Computed values

A sheet of antimony tribromide (SbBr3) (C2/m) (2-layer) was studied in PBE+D3(BJ), where its IP equals 6.59 eV. A W substitutional on Nb in TaNbC2 (P-6m2) (on 1 of 9 sublattice sites) was studied in LDA, where its ΔE_sub equals 0.02 eV. A N substitutional on O (6-fold site) in Ba3SrNb2O9 (P-3m1) (on 1 of 18 sublattice sites) was studied in PBEsol, where its unit-cell edge length a equals 5.926 Å, its c-axis lattice parameter equals 7.668 Å, its average of the 2 shortest interatomic distances from the doping site equals 2.179 Å and its per-atom volume change ΔV/V_0 equals 0.549 %. A sheet of VSnSe2S2 was studied in PBE (remark: doubtful: it includes the strain energy of another functional's geometry), where its alloy formation energy referenced to the corresponding VSnSe4 and VSnS4 sheets equals -4.508 meV atom⁻¹. The (0001) surface plane of lithium bismuthide (Li3Bi) (P6_3/mmc) (12.7 Å thick layer) was studied in PET-MAD-S 1.6 (machine-learned potential), where its γ_surf equals 0.39 J/m2. The (0001) surface of beta-Sn3N4 (P63/m) (6.9 Å film) was studied in PBEsol, where its CBM depth below vacuum equals 5.06 eV. the Ba3Cd2Sb4 (010) surface (C2/m) (9.9 Å thick layer) was studied in PBE, where its γ_surf equals 0.52 J/m2. the beta-iron monoboride (001) surface (8.0 Å thick layer) was studied in LDA, where its work function φ equals 5.07 eV. In the lab, FeB (Pnma) shows a work function of 3.6 eV. niobium (Nb) (Im-3m) was studied in r²SCAN, where its volume per atom equals 18.0 Å³/atom. As measured, Nb (Im-3m) has a volume of 17.98 Å³/atom (diffraction). A neutral S vacancy in Ge2STe (Cm) (36-atom cell, from the pure elements) was studied in vdW-DF-cx (remark: doubtful: it includes the strain energy of another functional's geometry), where its defect formation enthalpy ΔH_f equals 2.41 eV. Within LDA, the YTaC2 (10-10) surface (R-3m) (3.8 Å thick layer) is found to have a work function φ of 3.57 eV. Within r²SCAN, the NbVCO (11-20) surface (R3m) (7.6 Å thick layer) is found to have a N(E) within ~0.2 eV of E_F of 0.628 states/eV per atom. Within BLYP, the CoAl2 (11-20) surface (P-3m1) (5.5 Å thick layer) is found to have a magnetic moment per atom of 0.29 μB/atom. the SiSn (100) surface (Ama2) (H-terminated 4.2 Å slab) was studied in PET-OMat-S (machine-learned potential), where its surface formation energy with respect to the bulk and H2 molecules equals 0.117 J/m2. Within PBEsol, a sheet of Sb4AsTe4Br (remark: doubtful) is found to have a CBM depth below vacuum of 4.62 eV. Within LDA, a sheet of TiGe3S4Se4 (remark: doubtful: it includes the strain energy of another functional's geometry) is found to have an alloy formation energy referenced to the corresponding TiSSe and GeSSe sheets of 33.51 meV atom⁻¹.